According to TASK, Be2CdSe5Zn2 [I-4m2, no. 119] has a mh* (harmonic average over directions) of 0.441 m₀.
According to HSE06+D3, PtS3Se3Sn2 [P3m1, no. 156] has a theoretical band gap Eg of 1.0 eV.
At the BEEF-vdW level, Cu2InSn [P-3m1, no. 164] (50% unlike-species pairs, P-3m1 ordering) shows a density of states within about 0.4 eV of the Fermi energy of 0.345 states/eV per atom.
According to PET-OMAD-S (machine-learned potential), Hg2PbSeTe2 [Cm, no. 8] has a lowest optical-branch frequency at the BZ center (negative for an imaginary mode) of 14.70 cm⁻¹.
According to r2SCAN+SOC, Nb4W2Si3Ge [Imma] (remark: doubtful: it includes the strain energy of another functional's geometry) has an energy difference ΔE with respect to the Amm2 ordered configuration of 2.591 meV per atom.
According to MACE-MPA-0+D3(BJ) (machine-learned potential), β-O5V2 [P2_1/m, no. 11] (uniaxial strain ∥ [010]: +1%) has an average volume per atom of 12 Å3/atom. Measurements on unstrained O5V2 (Pmmn) find a volume of 12.65 Å³/atom (diffraction).
At the HSE06 level, Mo5NbTa2 [I4/mmm, no. 139] (remark: without LO-TO splitting) shows a maximum zone-center phonon frequency (no LO-TO splitting) of 275 cm⁻¹.
According to TM, BFe2 [I4/mcm, no. 140] ((001)-plane biaxial strain: +2.4%) has a theoretical band gap Eg of 0.0 eV. In experiments on unstrained BFe2 (I4/mcm), the band gap is 0 eV (a metal, no gap).
According to PET-MAD-S 1.6 (machine-learned potential), CuPbS3Y [P2_1/m, no. 11] has an average volume per atom of 22 Å3/atom.
At the TM level, C5Nb2Si3 [I-4m2, no. 119] ((001)-plane biaxial strain: -3.6%) shows a theoretical band gap Eg of 0.0 eV.
According to r2SCAN+SOC, Ag7Zn3 [C2/m, no. 12] has a density of states within about 0.2 eV of the Fermi energy of 0.237 states/eV per atom.
At the HSE06 level, AgGaSe3Zn [Cm, no. 8] (uniaxial strain ∥ [010]: +0.5%) shows an a-axis lattice constant of 13.61 Å, a cell parameter along the b axis of 4.048 Å, a c of 5.934 Å, a calculated density of 5.412 g cm⁻³, an average nearest-neighbor distance ⟨dNN⟩ of 2.452 Å and a shortest bond length from Se to its first coordination sphere of 2.364 Å.
At the r2SCAN level, ordered Hg0.5Zn0.5Se [Cm, no. 8] (54% unlike-species pairs, Cm ordering) (remark: doubtful: it includes the strain energy of another functional's geometry) shows a total energy minus that of the Cm configuration in which 58% of pairs are unlike of 10.87 meV per atom.
At the r2SCAN level, Ba4Bi2S [I4/mmm, no. 139] shows a mh* (harmonic average over directions) of 0.550 m₀.
At the HSE06+D3 level, Br2La2Sn [R-3m, no. 166] (+2% biaxial (0001) strain at constant perpendicular cell length) shows an average nearest-neighbor distance ⟨dNN⟩ of 3.153 Å, a shortest bond length from La to its first coordination sphere of 3.135 Å and a longest La bond length in the first coordination shell of 3.225 Å.
At the MACE-MPA-0 (machine-learned potential) level, Cd2Se7Zn5 [R3m, no. 160] shows a compression modulus of 50 GPa.